Simulation summary

Task: estimate the SevenNet-0+D3(BJ) (machine-learned potential) result for gamma-InSe (space group R3m) (-1% uniaxial strain along [0001]).
Answer: ΔE vs. the undeformed cell 0.195 meV/atom and tension-positive uniaxial stress -0.248 GPa

Q: What does r2SCAN give for a sheet of CoCl2?
A: The ionization potential (IP) is 6.97 eV.

Q: What does PBEsol give for Ge2 Nb3 Si2 Zr1 (space group Pmm2) (-0.8% biaxial strain in the (001) plane)?
A: The lattice constant a is 3.576 Å, the b-axis lattice constant is 7.624 Å, the unit cell dimension c is 4.819 Å, the calculated density is 7.222 g/cm^3, the average nearest-neighbour interatomic distance is 2.616 Å and the shortest bond length from Nb to its first coordination sphere is 2.598 Å.

Task: estimate the WC result for Nb1 Si2 Ti1 (space group Cmmm) (-1.2% biaxial strain in the (001) plane).
Answer: electronic DOS in a window of about ±0.2 eV centered on the Fermi energy 0.540 states/eV per atom

Q: What does PBE+D3(BJ) give for Sb2 Se3 (space group Pnma) (-2% biaxial strain in the (100) plane)?
A: The average volume per atom is 25.9 Å3/atom.
Experiment gives unstrained Sb2 Se3 (Pnma) a volume of 27.09 Å³/atom (diffraction).

Q: What does r2SCAN give for ordered Hf0.75Zr0.25O2 (space group C222)?
A: The calculated energy gap is 4.84 eV.

Task: estimate the r2SCAN result for LaLuAl2O6 (space group Imm2) (remark: doubtful: it includes the strain energy of another functional's geometry).
Answer: formation energy -3.66 eV/atom

Q: What does optB86b-vdW give for a freestanding sheet of Br1 Cr1 O1 (-1.5% biaxial strain in its plane)?
A: The average electron effective mass is 0.95 m₀.

Task: estimate the PBEsol result for H6 Na2 Pt1 (space group Fm-3m).
Answer: G_Hill 16.55 GPa, E_VRH 40.66 GPa, C11 44.63 GPa, C12 15.10 GPa and C44 17.86 GPa

Q: What does PBE give for As1 F6 Rb1 (space group R-3) (at 3 GPa) (remark: doubtful)?
A: The unit cell dimension c is 14.62 Å.

Task: estimate the GLLB-SC result for h-BN (+3% biaxial strain in the (0001) plane).
Answer: calculated energy gap 6.07 eV
In experiments on unstrained BN (hexagonal, P63/mmc), the band gap is 6.0 eV.

Q: What does PBEsol give for ordered Cu3Sn0.5Si0.5 (space group Pmm2) (-1.2% uniaxial strain along [010])?
A: The electronic DOS in a window of about ±0.2 eV centered on the Fermi energy is 0.249 states/eV per atom, the ΔE vs. the undeformed cell is 0.634 meV/atom and the tension-positive uniaxial stress is -1.036 GPa.

Q: What does WC give for Al1 Ga1 Se3 (space group R32)?
A: The calculated energy gap is 0.00 eV.

Q: What does PBE give for Ag1 Cl2 Li1 (space group R-3m)?
A: The average electron effective mass is 0.39 m₀.

Q: What does HSEsol give for Bi2 Sn1 Te4 (space group I-4m2) (+0.5% uniaxial strain along [001])?
A: The calculated energy gap is 0.00 eV.

Q: What does PBEsol give for ordered Si0.5Sn0.5 (space group P63mc) (at 2 GPa)?
A: The H − H(I-4m2) is -51.57 meV/atom.

Q: What does AM05 give for B6 Ba1 (space group Pm-3m) (+1.5% biaxial strain in the (111) plane)?
A: The average volume per atom is 11.2 Å3/atom.
In experiments on unstrained B6 Ba1 (Pm-3m), the volume is 11.11 Å³/atom (diffraction).

Q: What does EAM (force field) give for Fe2CoNi (space group R3m)?
A: The G_Hill is 45.17 GPa, the E_VRH is 122.3 GPa, the C11 is 250.1 GPa, the C12 is 103.0 GPa, the C13 is 69.85 GPa and the C33 is 270.2 GPa.

Task: estimate the PET-MAD-S 1.6 (machine-learned potential) result for Al1 As1 Ga2 Sb2 (space group P3m1).
Answer: average volume per atom 27.1 Å3/atom

Q: What does rSCAN give for Li2IrGa (space group F-43m)?
A: The average volume per atom is 13.1 Å3/atom.
In the lab, Li2IrGa (Fm-3m) shows a volume of 13.77 Å³/atom (diffraction).

Q: What does PBE give for Ga1 P1 (space group Pa-3)?
A: The compression modulus is 72 GPa.
In experiments on Ga1 P1 (zincblende, F-43m), the bulk modulus is 87.4 GPa (EXAFS).

Task: estimate the LDA (VWN) result for MoFe2B4 (space group Immm) (+1.5% uniaxial strain along [001]).
Answer: electronic DOS in a window of about ±0.2 eV centered on the Fermi energy 0.582 states/eV per atom, spin polarisation near the Fermi level -60.30 % and maximum atom-resolved spin moment 0.691 μ_B

Q: What does PBEsol give for SnSi4C5 (space group Cm) (+0.5% uniaxial strain along [010])?
A: The first-shell C bond distance (max.) is 2.154 Å and the mean transverse normal strain is -0.083 %.

Q: What does PBE give for Mo1 O2 Se1 (space group P4/mmm)?
A: The formation energy is -1.23 eV/atom.